Computed values

1. GeSi5 [P3m1]: GFN1-xTB (tight binding) calculated E<sub>g</sub>^dir 1.128 eV
2. Be<sub>4</sub>CdSSe<sub>4</sub> [Imm2]: vdW-DF2 electron effective mass 0.29 m₀
3. Sc-Rh-Zn compound ScRhZn<sub>4</sub> [F-43m], under uniaxial strain of +2.4% in the [001] direction, other dimensions fixed: r2SCAN meta-GGA (remark: without LO-TO splitting) top zone-centre optical mode 329 cm-1
4. W [Pm-3n], +1% uniaxial strain along [110]: EAM (force field) frequency of the lowest Γ-point optical mode (negative values denote imaginary frequencies) 88.67 cm-1
5. Ca<sub>2</sub>TeCl<sub>2</sub> [P-3m1]: HSEsol calculated band-gap energy 3.51 eV
6. YTeF [R-3m]: DFT (PBEsol) calculated band-gap energy 0.25 eV
7. ZnAl<sub>2</sub>SeTe<sub>3</sub> [P1]: r2SCAN meta-GGA longest center-to-vertex distance in the Te coordination polyhedron 2.668 angstrom
8. Cu<sub>2</sub>CdSnS<sub>2</sub>Se<sub>2</sub> [C2], biaxially strained by +1.5% in the (001) plane: SOGGA cell volume per atom 22.3 Å^3/atom
9. indium vanadium oxide InVO<sub>4</sub> [Cmcm], -0.8% uniaxial strain parallel to [100]: r2SCAN meta-GGA (remark: without LO-TO splitting) top zone-centre optical mode 943 cm-1 [experiment: unstrained InVO4 (Cmcm): highest zone-centre phonon 918 cm⁻¹ (Raman)]
10. strontium tungsten fluoride SrWF<sub>6</sub> [P312]: r2SCAN meta-GGA (remark: without LO-TO splitting) top zone-centre optical mode 628 cm-1
11. Ti3Ir2AuGa2Al [Amm2]: SOGGA11 ΔE<sub>f</sub> -0.75 eV atom⁻¹
12. lanthanum scandium phosphide LaScP [I4/mmm]: PET-OMAD-S (machine-learned potential) Voigt–Reuss–Hill shear modulus 40.32 GPa, polycrystalline Young's modulus (Hill) 102.3 GPa, C11 168.5 GPa, C12 -4.32 GPa, C13 51.98 GPa, C33 129.3 GPa
13. barium aluminum niobium oxide Ba<sub>2</sub>AlNbO<sub>6</sub> [Fm-3m]: Hartree-Fock cell volume per atom 12.8 Å^3/atom
14. Mn-In compound MnIn [P6/mmm], -1% uniaxial strain parallel to [11-20]: MS1 magnetic moment 1.83 μB per atom
15. barium bismuth sulfide BaBi<sub>2</sub>S<sub>4</sub> [R-3m]: r2SCAN+rVV10 (remark: without LO-TO splitting) top zone-centre optical mode 267 cm-1
16. scandium nickel fluoride ScNiF<sub>6</sub> [R-3], under an applied pressure of 6 GPa: optB86b-vdW magnetic moment 0.12 μB per atom
17. Ti-Au-Ga compound TiAuGa [F-43m], same cell size and shape as HfAuGa: DFT (PBEsol) (remark: without LO-TO splitting) top zone-centre optical mode 191 cm-1
18. V-Ru compound V<sub>2</sub>Ru [P-3m1], same cell size and shape as Ta<sub>2</sub>Ru: MS-B86bl near-Fermi-level density of states (DOS, window half-width ≈ 0.2 eV) 0.719 states/eV per atom
19. Ir-Co compound Ir<sub>5</sub>Co<sub>3</sub> [P4/mmm]: DFT (PBEsol) cell volume per atom 12.7 Å^3/atom
20. InB<sub>3</sub>As<sub>2</sub>Sb<sub>2</sub> [C2]: HSE12 harmonic average of the effective mass of holes over crystal directions 0.184 m₀
21. Ti-V-Ni compound TiVNi [I4mm]: DFT (PBEsol) calculated band-gap energy 0.00 eV
22. MgCu2In [P4/mmm]: HSE06 hybrid DFT ΔE<sub>f</sub> -0.09 eV atom⁻¹
23. CaAgP [P63/mmc]: PBE0 calculated E<sub>g</sub>^dir 1.493 eV
24. Pb<sub>3</sub>Cd<sub>2</sub>SeTe<sub>4</sub> [R-3m]: MACE-MPA-0 (machine-learned potential) cell volume per atom 31.6 Å^3/atom